DFT results

compound, space group, system, theory, remark, result, experiment
HfZrPb2O6, R3m, -, SevenNet-0 (machine-learned potential), -, ΔE_f -2.54 eV/atom, -
In5P2As2Sb, R3m, -, SevenNet-0 (machine-learned potential), -, mean atomic volume 29.6 Å³ per atom, -
CuMgCaO3, Imm2, at 12 GPa, GGA-PBEsol, -, mean atomic volume 10.2 Å³ per atom, -
CuCo, R-3m, -0.75% uniaxial strain along [11-20], MEAM (force field), -, mean atomic volume 11.6 Å³ per atom, -
SnPbCa2F8, P4mm, -, SevenNet-l3i5+D3(BJ) (machine-learned potential), -, lowest optical phonon frequency at Γ (imaginary shown as negative) -96.79 1/cm, -
Hg2PBr, R3m, -, GGA-PBEsol, -, ΔE_f -0.14 eV/atom, -
Zn4GeSi3As8, P-4, -, MACE-MPA-0+D3(BJ) (machine-learned potential), -, compression modulus 76 GPa, -
pyrochlore Ta2Sn2O7, -, -, GGA-PBEsol, -, ρ_calc 7.919 g cm⁻³; mean nearest-neighbour distance 2.074 Å; a-axis lattice constant 10.61 Å; ⟨d⟩ from the Sn site to its 2 NNs 2.296 Å, "density 8.33 g/cm³ (sukulaite, synthetic), a = 10.47 Å (diffraction)"
GaInCu2O4, P-3m1, -, r²SCAN, -, average electron effective mass 0.48 m0, -
In3Sc2YN6, C2, -, GGA-PBEsol, doubtful, directionally averaged hole effective mass (harmonic mean) 0.746 m0, -
Ge2Si3, Cm, -, Tersoff (force field), -, mean atomic volume 21.0 Å³ per atom, -
AlNiRhRu, F-43m, -, GGA-PBEsol, doubtful, magnetic moment per atom 0.12 Bohr magnetons per atom, -
CuSbCl4, C2/m, -, LDA, without LO-TO splitting, highest optical phonon frequency at Γ 251 1/cm, -
Sn3GeO8, Cmmm, -, GGA-PBEsol, -, calculated energy band gap 0.51 eV, -
In5BN6, P31m, -, PBE0, -, calculated energy band gap 1.82 eV, -
SiSSe, P3m1, -, HSE, -, calculated energy band gap 1.36 eV, -